Cl6 Pb1 Rb2 Sn1 in P4/m, No. 83 was studied in PET-OMat-S (machine-learned potential), where its G_VRH equals 8.23 GPa, its modulus of elasticity (Hill average) equals 21.87 GPa, its elastic stiffness c11 equals 26.29 GPa, its elastic stiffness c12 equals 19.07 GPa, its elastic stiffness c13 equals 12.51 GPa and its elastic stiffness c33 equals 55.05 GPa.
Ag1 Au1 Pt1 in C2/c, No. 15 was studied in PET-OMat-S (machine-learned potential), where its G_VRH equals 34.13 GPa, its modulus of elasticity (Hill average) equals 95.00 GPa, its max. Γ phonon freq. (computed cell) equals 176.0 1/cm, its ΔE_mix vs. C2/c Ag2Au and C2/c Pt2Au equals 1.718 meV per atom, its νH equals 0.392 and its longitudinal acoustic velocity (polycrystalline average) equals 3.429 km/s.
Within PET-OMAD-S (machine-learned potential), O8 Sn3 Zr1 in R-3, No. 148 is found to have a G_VRH of 94.43 GPa, a modulus of elasticity (Hill average) of 246.8 GPa, a νH of 0.307, a longitudinal acoustic velocity (polycrystalline average) of 6.924 km/s, an isotropic aggregate VS of 3.655 km/s and a Debye characteristic temperature from elastic data of 542.7 K.
Within EAM (force field), Ag1 Co1 Cu2 in P-6m2, No. 187 is found to have a G_VRH of 30.90 GPa, a modulus of elasticity (Hill average) of 85.43 GPa, an elastic stiffness c11 of 165.7 GPa, an elastic stiffness c12 of 112.1 GPa, an elastic stiffness c13 of 84.84 GPa and an elastic stiffness c33 of 194.6 GPa.
cubic GaSb was studied in PBE+D3(BJ) (remark: doubtful: the k-mesh, or the interpolation on it, may be too coarse), where its G_VRH equals 18.26 GPa, its modulus of elasticity (Hill average) equals 48.66 GPa, its elastic stiffness c11 equals 69.79 GPa, its elastic stiffness c12 equals 37.59 GPa, its elastic stiffness c44 equals 19.87 GPa and its νH equals 0.332. In experiments on GaSb (F-43m), the shear modulus is 34.2 GPa (isotropic average of measured elastic constants), the Young's modulus is 88 GPa (zincblende, isotropic polycrystal average), the C11 is 88.87 GPa (single crystal, 293 K, ultrasonic), the C12 is 40.4 GPa (cubic, 298 K), the C44 is 43.3 GPa (zincblende, single crystal) and the Poisson's ratio is 0.248 (isotropic average of measured elastic constants).
Within PET-OMAD-S (machine-learned potential), C3 Ga4 in R-3m, No. 166 is found to have a G_VRH of 89.48 GPa, a modulus of elasticity (Hill average) of 221.2 GPa, an elastic stiffness c11 of 292.5 GPa, an elastic stiffness c12 of 109.6 GPa, an elastic stiffness c13 of 59.97 GPa and an elastic stiffness c33 of 231.8 GPa.
Within PET-OMat-S (machine-learned potential), Mo1 O8 Sn2 V1 in Imm2, No. 44 is found to have a G_VRH of 82.29 GPa, a modulus of elasticity (Hill average) of 216.5 GPa, a max. Γ phonon freq. (computed cell) of 784.5 1/cm, a ΔE_mix vs. Immm V3MoO8 and Immm Sn3MoO8 of 19.20 meV per atom, a νH of 0.315 and a longitudinal acoustic velocity (polycrystalline average) of 7.145 km/s.
Within SevenNet-0 (machine-learned potential), Al4 Ga1 In2 O12 Sc1 in P1, No. 1 is found to have a G_VRH of 32.90 GPa, a modulus of elasticity (Hill average) of 89.68 GPa, a max. Γ phonon freq. (computed cell) of 740.0 1/cm, a ΔE_mix vs. Cm InGaAl2O6 and Cm InScAl2O6 of 5.362 meV per atom, a νH of 0.363 and a longitudinal acoustic velocity (polycrystalline average) of 5.704 km/s.
Within PET-OMat-S (machine-learned potential), C1 Mo1 N3 Ta1 W2 in P3m1, No. 156 is found to have a G_VRH of 219.7 GPa, a modulus of elasticity (Hill average) of 544.2 GPa, an elastic stiffness c11 of 618.5 GPa, an elastic stiffness c12 of 220.0 GPa, an elastic stiffness c13 of 181.1 GPa and an elastic stiffness c33 of 727.0 GPa.
Co1 Ni1 Pt1 in P3m1, No. 156 was studied in EAM (force field), where its G_VRH equals 57.77 GPa, its modulus of elasticity (Hill average) equals 157.1 GPa, its elastic stiffness c11 equals 288.1 GPa, its elastic stiffness c12 equals 155.9 GPa, its elastic stiffness c13 equals 129.3 GPa and its elastic stiffness c33 equals 280.5 GPa.